DFT results

According to GGA-PBEsol, CrB-type calcium monosilicide (space group Cmcm) (-0.8% equibiaxial strain in (001)) has a mean atomic volume of 22.7 A^3/atom. Experimentally, unstrained CaSi (Cmcm) has a volume of 24.22 Å³/atom (diffraction).